boron nitride in P-6m2; rev-vdW-DF2; volume per atom: 8.8 Å³/atom [experiment: BN (F-43m): volume 5.91 Å³/atom (diffraction)]
Sc<sub>6</sub>FeSb<sub>2</sub> in P-62m; MACE-MPA-0 (machine-learned potential); volume per atom: 22.0 Å³/atom [experiment: volume 21.81 Å³/atom (diffraction)]
ordered ZnCl<sub>1.5</sub>Br<sub>0.5</sub> in P3m1; PBE+D3(BJ); volume per atom: 22.3 Å³/atom
InGaAl2Sb2As2 in Pm, #6; PBEsol; volume per atom: 27.1 Å³/atom
SrPb<sub>2</sub>F<sub>6</sub> in P-3m1; PBE; volume per atom: 17.8 Å³/atom
ordered InP<sub>0.2</sub>As<sub>0.8</sub> in R3m; PBEsol; volume per atom: 27.6 Å³/atom
Sc2O3 in C2/m; PBEsol; volume per atom: 11.9 Å³/atom [experiment: Sc2O3 (Ia-3): volume 11.89 Å³/atom (296 K, diffraction)]
CoCu<sub>2</sub> in I4/mmm; PBEsol; volume per atom: 11.0 Å³/atom
AlGa<sub>4</sub>AsSb<sub>4</sub> in Cm; LAK; volume per atom: 29.3 Å³/atom
In2Ga2TeSe3 in Fmm2; PET-OMAD-S (machine-learned potential); volume per atom: 25.7 Å³/atom
Th<sub>3</sub>Co<sub>3</sub>Sn<sub>2</sub>Pb in Amm2; r²SCAN; volume per atom: 21.4 Å³/atom
Nb<sub>2</sub>VSn in Ama2; r²SCAN; volume per atom: 17.5 Å³/atom
K<sub>8</sub>TiPbO<sub>8</sub> in P1; MACE-MPA-0 (machine-learned potential); volume per atom: 20.7 Å³/atom
BiInSe<sub>3</sub> in C2/m; PET-OMat-S+D3(BJ) (machine-learned potential); volume per atom: 26.6 Å³/atom
GaAlPSb in R3m; PET-OMAD-S (machine-learned potential); volume per atom: 24.4 Å³/atom
Hf2Sn2Se3S5 in Cm; MACE-MPA-0+D3(BJ) (machine-learned potential); volume per atom: 23.1 Å³/atom